formula, space group, case, functional, remark, result, experiment
PtHg2Zn3, "P4/mmm, no. 123", -, r2SCAN meta-GGA, -, electronic density of states near the Fermi level (within about 0.2 eV) 0.295 states/eV per atom, -
BaAu3Ga, I4mm, on the lattice of BaAu3Si, HSE06 hybrid DFT, -, calculated VBM–CBM gap 0.00 eV, -
thorium oxydifluoride (ThOF2), "Pmmn, no. 59", -, r2SCAN meta-GGA, -, volume 12.7 Å³/atom, -
Ta2AuZn, "P4/mmm, no. 123", -, DFT-LDA, -, electronic density of states near the Fermi level (within about 0.2 eV) 0.539 states/eV per atom; mean Fermi velocity ⟨vF⟩ 5.516 10⁵ m/s, -
Rb2CaMgAs2, "P-4m2, no. 115", -, DD-r2SCANH, -, calculated VBM–CBM gap 2.39 eV, -
dimolybdenum nitride (Mo2N), "R-3m, no. 166", -, PET-OMat-S (machine-learned potential), -, volume 12.1 Å³/atom, Mo2N (I41/amd): volume = 11.76 Å³/atom (diffraction)
Ag2SnH6, P-3m1, -, DFT (PBEsol), -, electronic density of states near the Fermi level (within about 0.2 eV) 0.113 states/eV per atom, -
MgScCu4, "F-43m, no. 216", -, r2SCAN meta-GGA, -, electronic density of states near the Fermi level (within about 0.2 eV) 0.488 states/eV per atom; direction-averaged ωp 4.830 eV; ⟨ρλ⟩ (orientational average) 11.76 10⁻¹⁶ Ω m², -
Ta2Mo3Ni, "R-3m, no. 166", -, EAM (force field), doubtful: it relaxed to a cell whose proportions differ from the given one's by over 8%, isotropic shear modulus μ (Hill approximation) 69.63 GPa; isotropic Young's modulus in the Voigt–Reuss–Hill (VRH) scheme 186.3 GPa; single-crystal elastic constant C11 283.1 GPa; single-crystal elastic constant C12 136.4 GPa; single-crystal elastic constant C13 149.7 GPa; single-crystal elastic constant C33 287.0 GPa, -
BaYSe2F, P4/mmm, "-3% biaxial strain in the (001) plane, other dimensions held", HISS, -, calculated VBM–CBM gap 2.62 eV, -
MgCdZn3Te5, "R3m, no. 160", -, BLYP, -, electron effective mass m* 0.07 m₀, -
Tl3Ga3SeS2Te3, "P1, no. 1", external pressure of 2 GPa, PET-OMAD-S+D3(BJ) (machine-learned potential), -, lowest zone-center optical phonon frequency (negative if imaginary) 25.26 cm⁻¹, -